{"compound": "Zr2FeN", "space_group": "P21/m", "method": "r²SCAN", "calculated band gap [eV]": 0.00}
{"compound": "Al3C2", "space_group": "P-3m1", "method": "PET-MAD, harmonic, on a structure that the potential relaxed and DFT didn't", "lowest optical phonon at Γ (negative if imaginary) by a learned potential [cm⁻¹]": 16, "highest phonon at Γ without the LO shift by a learned potential [cm⁻¹]": 878, "lowest phonon among the waves that double the cell (negative if imaginary) by a learned potential [cm⁻¹]": -92, "most imaginary phonon (negative, or 0 if there is none) by a learned potential [cm⁻¹]": -92, "top of the phonon spectrum by a learned potential [cm⁻¹]": 878}
{"compound": "NiGaTe2", "space_group": "P3m1", "method": "r2SCAN+rVV10", "energy of formation [eV/atom]": -0.30}
{"compound": "NaAgSn2F10·2H2O", "space_group": "No. 1", "method": "r²SCAN", "net moment [μB/atom]": 0.00}
{"compound": "manganese tungsten oxide (Mn2WO7)", "space_group": "No. 14", "method": "r2SCAN+U+rVV10", "calculated least direct gap [eV]": 1.60}
{"compound": "CaSn(CO3)2", "space_group": "No. 7", "method": "r²SCAN", "calculated least direct gap [eV]": 4.34}
{"compound": "Mo3BN5", "space_group": "No. 8", "method": "r²SCAN", "energy of formation [eV/atom]": -0.67}
{"compound": "TiCr2GaC2", "space_group": "P63/mmc", "system": "no spin", "method": "r²SCAN", "density [g/cm³]": 6.38, "cohesive energy [eV/atom]": 5.29, "states at Fermi level [per eV per atom]": 0.673}
{"compound": "manganese iron germanide (Mn7Fe2Ge7)", "space_group": "No. 149", "method": "the learned potential PET-OMATPES, at its own relaxed structure and not DFT's", "volume in a learned potential, at its own relaxed structure [Å³ per atom]": 14.43, "formation energy in a learned potential, at its own relaxed structures [eV per atom]": -0.101, "energy above rivals in a learned potential, at its own relaxed structures [meV per atom]": 129}
{"compound": "yttrium palladium ruthenium oxide (YPdRuO5)", "space_group": "No. 55", "method": "HSE06", "net moment [μB/atom]": 0.00}
{"compound": "MgSe", "space_group": "P-43m", "method": "DD-RSH-CAM with spin-orbit coupling", "calculated excess of the least direct gap over the band gap by DD-RSH-CAM [eV]": 0.00}
{"compound": "iron niobium oxide (FeNb2O7)", "space_group": "No. 2", "method": "r2SCAN+U+rVV10", "density [g/cm³]": 5.11, "energy above competing phases [meV/atom]": 102}
{"compound": "MnFeAl", "space_group": "I4mm", "method": "r²SCAN", "largest atomic moment [μB]": 3.39, "magnetisation [T]": 1.69, "size of the spin polarisation at Fermi level [%]": 67}
{"compound": "calcium manganese bismuth nitride (Ca5MnBi2N2)", "space_group": "No. 123", "method": "r2SCAN+rVV10", "energy of formation [eV/atom]": -1.13}
{"compound": "intermetallic Li4NiCu22", "space_group": "No. 216", "method": "r²SCAN", "density [g/cm³]": 7.95, "energy above competing phases [meV/atom]": 17, "cohesive energy [eV/atom]": 3.58, "states at Fermi level [per eV per atom]": 0.33}
{"compound": "intermetallic U4Co4ZnAl", "space_group": "No. 83", "method": "r²SCAN", "volume [Å³/atom]": 17.1}
{"compound": "KOsBeH7", "space_group": "C2221", "method": "r²SCAN", "net moment [μB/atom]": 0.00}
{"compound": "FeSb3O6", "space_group": "No. 194", "method": "r2SCAN+U+rVV10", "net moment [μB/atom]": 0.00}
{"compound": "Ba3Fe2Sc2GePO5", "space_group": "No. 107", "method": "r²SCAN", "net moment [μB/atom]": 0.00}
{"compound": "clinoenstatite (MgSiO3)", "system": "(110)-oriented surface", "method": "r2SCAN+rVV10", "ionization energy [eV]": 7.23}
{"compound": "NaCr5C9Se8", "space_group": "No. 12", "method": "LDA", "largest atomic moment [μB]": 2.43, "magnetisation [T]": 0.00, "size of the spin polarisation at Fermi level [%]": 0.00, "lead of parallel spins over the best other order [meV per magnetic atom]": -63}
{"compound": "calcium lead telluride (Ca2PbTe3)", "space_group": "No. 129", "method": "AMSET (on r2SCAN's bands)", "mobility of electrons in the cell [cm²/(V s)]": 181.1, "mobility of holes in the cell [cm²/(V s)]": 136.0}
{"compound": "SnSi3", "space_group": "P63/mmc", "method": "r²SCAN", "energy of formation [eV/atom]": 0.15}
{"compound": "Ru2P2Se", "space_group": "No. 60", "method": "r2SCAN+rVV10", "density [g/cm³]": 7.24, "energy above competing phases [meV/atom]": 265, "cohesive energy [eV/atom]": 5.05, "states at Fermi level [per eV per atom]": 0.07}
{"compound": "vanadium iron boride (V12Fe5B2)", "space_group": "No. 65", "system": "double counting: fixed, bands: r2scan, kelvin: 600", "method": "r2SCAN+DMFT at 600 K with a fixed double counting, paramagnetic", "paramagnet's gap by DMFT [eV]": 0.0}
{"compound": "silver palladium oxide (Ag2PdO2)", "space_group": "No. 71", "method": "r²SCAN", "density [g/cm³]": 8.63, "cohesive energy [eV/atom]": 3.42}
{"compound": "Co2Zn3Sb4", "space_group": "P21/c", "method": "r2SCAN+rVV10", "volume [Å³/atom]": 18.3}
{"compound": "Sr4Sb2O9", "space_group": "No. 150", "method": "HSE06", "calculated band gap [eV]": 4.83}
{"compound": "Mn4Co8Si2AsP", "space_group": "No. 123", "method": "r²SCAN", "volume [Å³/atom]": 11.1}
{"compound": "yttrium iron rhodium germanide (Y2Fe3RhGe4)", "space_group": "No. 115", "method": "r²SCAN", "shear modulus [GPa]": 47, "Young's modulus [GPa]": 125}
{"compound": "cerium vanadium oxide (CeVO4)", "space_group": "No. 14", "method": "r²SCAN", "bulk modulus [GPa]": 100, "experiment": "CeVO4 (zircon, I41/amd): bulk modulus = 125 GPa (powder, 300 K, high-pressure synchrotron XRD)"}
{"compound": "indium ruthenium oxide (In2RuO5)", "space_group": "No. 12", "method": "r²SCAN", "volume [Å³/atom]": 12.1}